DFT results

crystal, space group, system, theory, remark, result, observed
AgInS₃Zn, Cm, -, r2SCAN meta-GGA, -, calculated Eg 0.9 eV, -
BaGd₂NiO₅ (010), Immm, -, r2SCAN+U, with the H2O split, E_ads(H₂O) on a metal or metalloid ion -1.67 eV; ΔΔE_ads(CO − H₂O) at a metal/metalloid ion site 1.35 eV, -
HfO₃Sr (001), Pnma, on: cation, r2SCAN meta-GGA, -, E_ads(CO) on a metal or metalloid ion -0.49 eV, -
δ′-O₃SiSr, -, -, r2SCAN meta-GGA, -, separation between the STH level and the top of the valence band 2.68 eV; STH binding energy 1.01 eV, -
O₂SnSr, Pmmn, -, rev-vdW-DF2, -, volume per atom 21 Å³/atom, -
Sr3Bi2O, Pbam, -, "a learned potential, on slabs that it relaxed and DFT didn't", -, "area-weighted surface energy of the Wulff shape (MLIP-relaxed slabs, no DFT relaxation) 0.626 J m⁻²; area fraction of the dominant facet family in the Wulff shape (MLIP-relaxed slabs, no DFT relaxation) 26 %; Wulff shape flatness (MLIP-relaxed slabs, no DFT relaxation) 1.11; equilibrium morphology elongation (slabs optimised with an ML potential, not with DFT) 1.12; sphericity of the equilibrium crystal shape from slabs relaxed with a machine-learning potential rather than DFT 0.95", -
GeTeZr, P4/nmm, -, r2SCAN+D4, -, formation enthalpy -0.9 eV/atom, -
BeSe₂Zn, I4̄2d, -, DD-RSH-CAM with spin-orbit coupling, -, calculated Eg 3.9 eV, -
ScRhAl, Pnma, -, r2SCAN meta-GGA, -, magnetization M 0.0 μ_B/atom, -
As2O3, P21, -, r2SCAN+rVV10, -, shear modulus 14 GPa; Young's modulus 34 GPa, "As2O3 (amorphous): shear modulus = 4.5 GPa, Young's modulus = 11.9 GPa"
CuSn₃Ti₅, P6₃/mcm, -, DFT (PBEsol), -, average surface energy γ_avg of the Wulff particle 1.69 J m⁻²; Wulff area fraction of the main facet family 48 %; flatness of the equilibrium crystal shape 1; elongation of the Wulff shape 1.06; ECS sphericity 0.94; energy of formation of a 5 nm nanocrystal -0.171 eV/atom, -
Ag2Te3S, Cc, -, HSE06 hybrid DFT, -, calculated Eg 1.6 eV, -
Cu15Si4-type Ge₄Li₁₅, -, -, r2SCAN meta-GGA, -, shear modulus 20 GPa; Young's modulus 50 GPa, -
BaMn₂P₂, I4/mmm, -, r2SCAN meta-GGA, -, volume per atom 21 Å³/atom, volume = 21.29 Å³/atom (diffraction)
alpha-Al₂O₃, -, -, G0W0@r2SCAN, -, one-shot GW band gap 9.34 eV, band gap = 8.8 eV (α (sapphire))
Cu2ZrSn, P63/mmc, interstitial B, r2SCAN meta-GGA, -, B binding energy (one added atom) -1.85 eV; relaxation volume Ω_rel of an interstitial boron atom 17.0 Å3; ΔM_tot of the cell on adding one B atom 0.00 μ_B, -
La2Ir3Pb5, Ibam, (101) surface, r2SCAN meta-GGA, "on (101), O next to La, H to Ir and La", dissociation barrier of adsorbed H₂O (r2SCAN) 0.57 eV; H₂O dissociation TS energy (r2SCAN) -0.201 eV, -
NbPt₂, Immm, -, r2SCAN meta-GGA, -, formation enthalpy -0.8 eV/atom, -
Cu₂S₃SiTeZn, Cm, -, "the study of doping limits (r2SCAN+rVV10, against HSE06's band edges)", -, "n-type doping limit below the conduction band minimum 1.23 eV; p-type pinning energy relative to the VBM 0.04 eV; min(n-type doping limit below CBM, p-type doping limit above VBM) 0.04 eV", -
Ba₂O₅W, Pnma, -, "a calculation of effective masses (r2SCAN on HSE06's structure, without spin-orbit coupling)", -, vertical energy spacing from the valence band edge to the next band below 0.08 eV, -
Al2W3O12, Pbcn, -, HSE06 hybrid DFT, -, calculated direct gap Eg^dir 6.18 eV, -
O₃P₄S₆, P2₁/m, Cl-for-S substitution, the study of a defect in HSE06 (with r2SCAN+rVV10's lattice and size correction), -, HSE06 defect acceptor level above the VBM 2.60 eV; ionisation energy of the defect's deepest level with respect to the nearer band edge (HSE06) 1.59 eV; HSE06 donor transition level of the dopant below the conduction-band minimum 2.66 eV, -
Al₃₁N₃₂Tl, P4̄3m, -, r2SCAN meta-GGA, -, bulk elastic modulus 206 GPa, -
GeS, Cmcm, -, r2SCAN+D4, -, bulk elastic modulus 26 GPa, "GeS (alpha-SnS type, Pnma): bulk modulus = 40.7 GPa"